DFT results

CsRbNiC2 [P-6m2, hexagonal]
functional: HISS+SOC
calculated Eg^dir: 1.878 eV
Hill-averaged shear modulus GH: 12.53 GPa
Young's modulus (Voigt–Reuss–Hill average): 33.30 GPa
νH: 0.328

ZrCo6Ge4Si2 [P-6m2, hexagonal]
functional: DFT (PBEsol)
length of lattice vector a: 4.948 Å
lattice parameter c: 7.602 Å
mass density: 8.153 g cm⁻³
average nearest-neighbor distance: 2.398 Å

FeTeCl7 [P1, triclinic], at a pressure of 2 GPa
functional: r2SCAN+D3(BJ)
volume: 25.1 Å³ per atom
observed: FeTeCl7 (P1) at ambient pressure: volume 29.35 Å³/atom (diffraction)

FeRhIr4 [Amm2, orthorhombic]
functional: PET-OMat-S (machine-learned potential)
volume: 14.1 Å³ per atom

Mn6Fe3Co2Ni [Cm, monoclinic], (001)-plane biaxial strain: +0.5%
functional: DFT (PBEsol)
density of states within about 0.4 eV of the Fermi energy: 1.333 states/eV per atom
ΔE vs. the undeformed cell: 0.890 meV/atom
mean in-plane normal stress in the tension-positive convention: 2.759 GPa

Rb2Sn2O3 [R-3m, rhombohedral]
functional: DFT (PBEsol)
remark: doubtful
mean electronic dielectric constant ε∞: 5.247
n∞ (orientational average): 2.291

CO2 phase I, at a pressure of 3 GPa
functional: rVV10
CBM effective mass: 0.74 m_e

AlO [Imm2, orthorhombic], (010)-plane biaxial strain: -3%
functional: DFT (PBEsol)
hole effective mass (harmonic mean over directions): 1.264 m_e
ΔE vs. the undeformed cell: 21.22 meV/atom
mean in-plane normal stress in the tension-positive convention: -7.708 GPa

Mg2IrRhZn4 [Amm2, orthorhombic]
functional: r2SCAN meta-GGA
mass density: 7.764 g cm⁻³
average nearest-neighbor distance: 2.552 Å
length of lattice vector a: 7.019 Å
cell parameter along the b axis: 3.993 Å
lattice parameter c: 9.238 Å
average first-shell bond length around the Mg site: 3.078 Å

8H-ZnS [P63mc]
functional: r2SCAN+D4
calculated Eg^dir: 2.645 eV
observed: band gap 3.83 eV (8H)

C15 TiCo2
functional: r2SCAN meta-GGA
volume: 11.9 Å³ per atom
observed: volume 12.55 Å³/atom (diffraction)

CoPt4Zn [P4/mmm, tetragonal]
functional: r2SCAN meta-GGA
heat of formation: -0.29 eV atom⁻¹